compound & space group & case & lab value & functional & remark & result \\
\hline
Sn4S6TeSe & R3m, rhombohedral & - & - & PBEsol & - & bulk modulus B0 39 GPa \\
(001)-oriented IrO2 surface & P4_2/mnm, tetragonal & 4.7 Å film & - & PBEsol & - & mean nearest-neighbour distance 1.905 Å; geometric slab thickness excluding atomic radii 3.094 Å; smallest interatomic separation 1.880 Å \\
HfSiC2 & P3m1, trigonal & P-on-C substitution (P_C) (site 6 of 6), 16.7% P & - & PBE & - & unit-cell parameter a 3.388 Å; lattice parameter c 17.56 Å; mean dopant-site bond length (CN = 4) 2.357 Å; change in average atomic volume 9.184 % \\
(11-20)-oriented Ga5P3As2 surface & R3m, rhombohedral & 7.9 Å film & bulk GaAs0.4P0.6 (alloy, F-43m): band gap = 2.1 eV (300 K) & HSE03 & - & calculated band-gap energy 1.68 eV \\
CdSnPAs & R3m, rhombohedral & neutral Sn vacancy defect (Vac_Sn), 28-atom cell & - & PBEsol & - & mean outward displacement of first-shell atoms from the defect site -0.741 Å; maximum host-atom displacement 2.431 Å \\
spinel ZnFe2O4 & - & - & - & rSCAN & not the ground state & total magnetic moment per atom 1.43 μ_B/atom \\
Ti3ZrO8 & Pmm2, orthorhombic & neutral Zr vacancy defect (Vac_Zr), 48-atom cell, from the pure elements & - & r2SCAN & - & E_f 14.52 eV \\
TaCo2Ag & P4/mmm, tetragonal & vanadium-on-Ta substitution, 12.5% V & - & PBE & - & near-Fermi-level density of states (DOS, window half-width ≈ 0.4 eV) 0.527 states/eV per atom \\
zincblende GaBi & - & - & - & r2SCAN & - & near-Fermi-level density of states (DOS, window half-width ≈ 0.4 eV) 0.079 states/eV per atom \\
GeSi2N4 & P21/m & (010) surface, 4.4 Å film & - & rev-vdW-DF2 & doubtful: it includes the strain energy of another functional's geometry & surface energy σ 2.80 J m-2 \\
rhombohedral CrCl3 & R-3 & - & ordered moment = 2.86 μB (single crystal, for Cr, 5.5 K, single-crystal neutron diffraction) & r2SCAN+rVV10 & - & highest spin moment of any atom 2.700 Bohr magnetons \\
(11-20)-oriented KCaCO3F surface & P-6m2, hexagonal & 5.2 Å film & - & HSE06@PBE & - & calculated band-gap energy 5.53 eV \\
Cu4InGa3O8 & C2/m, monoclinic & neutral Ga vacancy defect (Vac_Ga) (site 1 of 2), 32-atom cell & - & r2SCAN+D4 & - & highest spin moment of any atom 0.242 Bohr magnetons \\
SiO2 & - & (001) slab, about 9 Å thick & - & PBEsol & - & ionization potential (IP) 8.10 eV \\
GeSi13 & R3m, rhombohedral & neutral Ge antisite on the Si site (Ge_Si) (site 7 of 13), 42-atom cell & - & PBE & - & mean outward displacement of first-shell atoms from the defect site 0.040 Å; maximum host-atom displacement 0.043 Å \\
(11-20)-oriented MgZnSe2 surface & R3m, rhombohedral & 12.2 Å film & - & PBEsol+D3(BJ) & - & ionization potential (IP) 5.93 eV \\